Simulation summary

Calculations on Cs2CuVS4 (space group Fddd) with r2SCAN+rVV10 yield a volume per atom of 28.6 Å^3/atom. With revTPSS, we obtain for Ta7B2C6 (space group P-3m1) a volume per atom of 10.6 Å^3/atom. Calculations on MnFe3SiTe2Cl2 (space group P3m1) with DFT (r2SCAN) yield a volume per atom of 22.0 Å^3/atom. Calculations on Ba2Nb2O7 (space group Cmc2_1) with DFT-PBEsol yield a volume per atom of 14.6 Å^3/atom. With r2SCAN+U+rVV10, we obtain for LiCuO2 (space group Pmmn) a volume per atom of 9.3 Å^3/atom. With DFT (r2SCAN), we obtain for KIr4Si3 (space group P4/mmm) a volume per atom of 18.0 Å^3/atom. Calculations on TlBO3 (space group C2/c) with r2SCAN+rVV10 yield a volume per atom of 10.8 Å^3/atom. With r2SCAN+rVV10, we obtain for MgSiB3 (space group P-3m1) a volume per atom of 11.6 Å^3/atom. With DFT (r2SCAN), we obtain for KLaSiO4 (space group Pnma) a volume per atom of 13.9 Å^3/atom. Calculations on Bi3Ga5O12 (space group C2/c) with r2SCAN+rVV10 yield a volume per atom of 12.6 Å^3/atom. With r2SCAN+rVV10, we obtain for Cs3BiO (space group P3_1) a volume per atom of 39.9 Å^3/atom. Calculations on Ba2AsF (space group R-3m) with HSE06+D3 yield a volume per atom of 28.3 Å^3/atom. With hybrid DFT (HSE06), we obtain for InGa3N4 (space group P-43m) a volume per atom of 12.3 Å^3/atom. Calculations on CeBN2 (space group P-1) with DFT (r2SCAN) yield a volume per atom of 12.3 Å^3/atom. As measured, it has a volume of 12.31 Å³/atom (diffraction). With DFT (r2SCAN), we obtain for Fe2AlB2 (space group Pbam) a volume per atom of 8.9 Å^3/atom. Experiment gives Fe2AlB2 (Cmmm) a volume of 9.28 Å³/atom (diffraction). Calculations on Ba2AlNbO6 (barium aluminum niobate) (space group P-3m1) with DFT (r2SCAN) yield a volume per atom of 13.1 Å^3/atom. With DFT (r2SCAN), we obtain for BaInF5 (space group P21/c) a volume per atom of 16.2 Å^3/atom. Calculations on NbCu3Po4 (space group P-43m) with r2SCANh yield a volume per atom of 28.5 Å^3/atom. Calculations on Ba3Cu2Sc2O5Se2 (space group I4/mmm) with DFT (r2SCAN) yield a volume per atom of 17.3 Å^3/atom. Calculations on Pb3Sn3Se5S (space group Cm) with vdW-DF3-opt2 yield a volume per atom of 27.4 Å^3/atom. With r2SCAN+rVV10, we obtain for Zn7GeF16 (space group Pm) a volume per atom of 11.8 Å^3/atom. Calculations on Li2PbSiO4 (space group I-42m) with DFT (r2SCAN) yield a volume per atom of 11.5 Å^3/atom. With DFT (r2SCAN), we obtain for Zr4GeN2 (space group Cmcm) a volume per atom of 15.6 Å^3/atom. With DFT (r2SCAN), we obtain for Ca2TaRu2 (space group I4/mmm) a volume per atom of 21.3 Å^3/atom.